Calculated properties

formula & symmetry & theory & theoretical band gap [eV] & expt. \\
\hline
antifluorite potassium oxide & - & HSE & 3.09 & - \\
hexagonal InPaF6 & P-6 & r²SCAN & 1.45 & - \\
monoclinic La2Y2N2Te3 & C2/m & r2SCANh & 1.67 & - \\
rhombohedral TlSbO3 & R-3 & HSE & 3.53 & - \\
rhombohedral Co2O3 (cobalt(III) oxide) & R-3c & PBE+U & 1.86 & Co2O3 (phase not stated): band gap = 1.8 eV (approximate value) \\
tetragonal TlPaOS2 & P4/nmm & HSE & 0.24 & - \\
tetragonal TlCu4Br5 & P-4m2 & r2SCAN+rVV10 & 1.02 & - \\
triclinic Li11Co2N7 & P1 & r²SCAN & 0.25 & - \\
rhombohedral Y2Te3 (yttrium(III) telluride) & R-3m & HSE & 1.51 & - \\
trigonal Li2ZrF6 (lithium hexafluorozirconate) & P-31m & GGA-PBE & 6.77 & - \\
ZnP2O6 & Aea2 & DD-r2SCANH with spin-orbit coupling & 10.53 & - \\
tetragonal Ag2BaGeS4 & I-42m & HSE & 1.67 & band gap = 2.02 eV (powder, UV-Vis-NIR diffuse reflectance) \\
monoclinic RbFe2Cl2F5 & P2_1/m & HSE & 4.01 & - \\
triclinic Ag3CuVO4 & P-1 & r2SCAN+rVV10 & 0.49 & - \\
orthorhombic SrTi2O4 & Cmcm & r2SCAN+U & 1.31 & - \\
orthorhombic CuBeI3 & C222_1 & r2SCAN+rVV10 & 3.15 & - \\
LiAcTeF2 & R3m & DD-RSH-CAM with spin-orbit coupling & 4.57 & - \\
TaMoSe & P4/nmm & rev-vdW-DF2 & 0.00 & - \\
monoclinic TlMn3O6 & Cm & HSE & 2.05 & - \\
Ag6Al2Ge2O9 & P1 & an optimally tuned hybrid with spin-orbit coupling & 2.11 & - \\
orthorhombic Cs3SbS4 (cesium tetrathioantimonate) & Pnma & DD-r2SCANH with spin-orbit coupling & 4.59 & - \\
CsMoCl4 & P4/mmm & r2SCAN+U+rVV10 & 2.18 & - \\
orthorhombic LiMnFeO3 & C222_1 & HSE & 3.02 & - \\
cubic Fe2SiS4 (iron silicon sulfide) & Fd-3m & HSE & 1.96 & Fe2SiS4 (Pnma): band gap = 1.54 eV (direct) \\